First-principles data

Formula, Symmetry, System, lab value, Method, Remark, Result
tetragonal Mo2RuCu, P4mm, -, -, r²SCAN, -, density 10.43 g/cm3; nearest-neighbor distance averaged over all atoms 2.626 Å; cell length a 3.181 Å; lattice constant c 5.612 Å; mean distance d_avg of the 14 nearest atoms from the Mo site 2.839 Å
tetragonal Ge2SiC, P-4m2, -1% uniaxial deformation along [001], -, PET-MAD-S 1.6 (machine-learned potential), -, strain energy 0.807 meV/atom; tension-positive uniaxial stress -1.558 GPa
CaSi2, I4/mmm, -, "CaSi2 (6-layer polytype, R-3m): formation enthalpy = -113.4 kJ/mol (powder, 298 K, Knudsen effusion mass spectrometry and microbalance)", SCAN, -, E_f 0.11 eV/atom
rhombohedral K4BeAs2, R-3m, lattice parameters set to K4BeP2 values, -, PBEsol, -, nearest-neighbor distance averaged over all atoms 2.744 Å; As-site bond distance averaged over the first neighbor shell 2.055 Å
L12 ScGa3, -, -, -, PBE, -, "near-Fermi-level density of states (DOS, window half-width ≈ 0.2 eV) 0.420 states/eV per atom"
tetragonal Sc3AlN4, I4/mmm, -1% (001) biaxial strain, -, optB88-vdW, doubtful, me* 0.22 m_e
cubic TiMo, Pm-3m, -, -, optB88-vdW, -, E_f -0.06 eV/atom
HfZrN2, P4/mmm, -, -, PBEsol, -, mean atomic volume 11.6 Å³ per atom